Simulation summary

1. ScAg2O4 (I41/a), +2% biaxial strain in the (001) plane, other dimensions held: PBEsol strain energy 9.265 meV/atom, half-trace of the in-plane stress tensor (compression negative) 6.676 GPa
2. C2N2Se3 (Pnma), under 1 GPa: r2SCAN+D4 (remark: doubtful) m_h* (harmonic average over directions) 1.262 mₑ
3. Pd10InHgSe2 (I4/mmm), -2% biaxial strain in the (001) plane: r2SCAN atomic volume 16 Å³ per atom
4. C8H6N2S6 (P21/c), at 1 GPa: rVV10 electron effective mass 0.48 mₑ
5. Fe3Ir2PdNi6 (Pmm2), +1.2% biaxial strain in the (001) plane: r2SCAN net magnetic moment μ 1.3 μB per atom
6. ordered Y2Se0.5Te2.5 (C2/m), -1.2% (010) biaxial strain: MACE-MPA-0 (machine-learned potential) atomic volume 34 Å³ per atom
7. InAu6Sb (Pmm2), under uniaxial strain of +1.5% in the [100] direction: r2SCAN lattice parameter a 5.029 Å, unit cell dimension b 5.949 Å, c-axis lattice parameter 5.079 Å, crystal density 15.50 g/cm³, mean NN distance 2.896 Å, d_min(Sb–first shell) 2.876 Å
8. CaSb2O6 (calcium metaantimonate) (P4/mmm): r2SCAN atomic volume 13 Å³ per atom; vs measured: CaSb2O6 (P-31m): volume = 13.27 Å³/atom (294 K, diffraction)